How well do first-principles methods describe triclinic Na4P4O12·4H2O?

Volume
- expt.: 11.60 Å³/atom (diffraction)
- calculated, the RPA on the volume (on PBEsol's orbitals): 11.56 Å³/atom
- calculated, r²SCAN+rVV10: 11.11 Å³/atom
- calculated, DFT (r2SCAN): 11.4 Å³/atom